NaBF4 [Pmn21] was studied in hybrid DFT (HSE06), where its calculated lowest direct bandgap equals 10.64 eV.
When Cs2PtBr6 (Fm-3m) is measured, the optical gap is 1.88 eV (powder). vacancy-ordered double perovskite cesium hexabromoplatinate was studied in hybrid DFT (HSE06), where its calculated lowest direct bandgap equals 2.22 eV.